DFT-LDA run on AlTaO4 (Cmmm), +1% biaxial strain in the (100) plane finished: theoretical energy band gap = 1.87 eV
PBE+D3(BJ) run on HfCl4 (No. 13), +0.75% equibiaxial strain in (001) finished: strain-induced change in total energy = -0.017 meV per atom, average in-plane normal stress (+ tensile, − compressive) = 0.140 GPa
HSE run on WMoS4, sheet, -0.5% biaxial strain in its plane finished: electron affinity χ = 3.92 eV
PBEsol+D3 run on GaP (No. 166), external pressure of 12 GPa finished: average electron effective mass = 0.25 mₑ [measured: GaP (F-43m) at ambient pressure: electron mass 0.35 m_e (298 K)]
rev-vdW-DF2 run on TiSi2C2Sn (No. 156) finished: near-Fermi-level density of states (DOS, window half-width ≈ 0.4 eV) = 0.427 states/eV per atom, spin polarization near E_F = 8.03 %, largest local spin magnetic moment μ_spin = 0.234 μ_B
PBE+D3(BJ) run on WAsBr (No. 156) finished: near-Fermi-level density of states (DOS, window half-width ≈ 0.4 eV) = 0.447 states/eV per atom, relative energy E_rel (reference: P63mc ordering) = 134.4 meV per atom
r²SCAN run on kagome FeGe, ISPIN = 1 (remark: doubtful: it includes the strain energy of another functional's geometry) finished: ΔE relative to the FM-initialized calculation = 580.3 meV per Fe atom
GGA-PBE run on L10 PtZn (P4/mmm), -2% biaxial strain in the (001) plane finished: near-Fermi-level density of states (DOS, window half-width ≈ 0.2 eV) = 0.243 states/eV per atom, mean Fermi speed = 11.00 10⁵ m/s, strain-induced change in total energy = 6.524 meV per atom, average in-plane normal stress (+ tensile, − compressive) = -4.107 GPa
HSE run on CdZnSeO (No. 24) (remark: doubtful: the step to a band edge, which was taken from another method's bands, may not hold here) finished: theoretical energy band gap = 1.07 eV
GGA-PBE run on SrRuO3 (Pnma) finished: near-Fermi-level density of states (DOS, window half-width ≈ 0.4 eV) = 0.845 states/eV per atom
DFT-LDA run on rock salt GaN, -3% equibiaxial strain in (001) finished: mean atomic volume = 9.0 Å³ per atom [measured: unstrained GaN (P63mc): volume 11.52 Å³/atom (diffraction)]
revTPSS run on ordered Sn0.3Ge0.4Si0.3 (No. 8), +1% equibiaxial strain in (11-20) finished: mean atomic volume = 25.9 Å³ per atom
PBE+D3 run on Li2PbIn (No. 123) (remark: doubtful: the k-mesh, or the interpolation on it, may be too coarse) finished: near-Fermi-level density of states (DOS, window half-width ≈ 0.2 eV) = 0.304 states/eV per atom, mean Fermi speed = 9.433 10⁵ m/s
MACE-MPA-0 (machine-learned potential) run on HfWO5 (No. 31), +2% biaxial strain in (100), no Poisson relaxation finished: strain-induced change in total energy = 13.79 meV per atom, average in-plane normal stress (+ tensile, − compressive) = 6.972 GPa
HSE run on ordered BaZr0.5Ti0.5O3 (No. 38) finished: theoretical minimum vertical band gap = 4.703 eV
PBEsol+D3(BJ) run on ordered Cd0.75Zn0.25Se (No. 215) finished: G_H = 16.88 GPa, E_Hill = 46.29 GPa, second-order elastic constant C11 = 72.49 GPa, second-order elastic constant C12 = 53.67 GPa, second-order elastic constant C44 = 24.95 GPa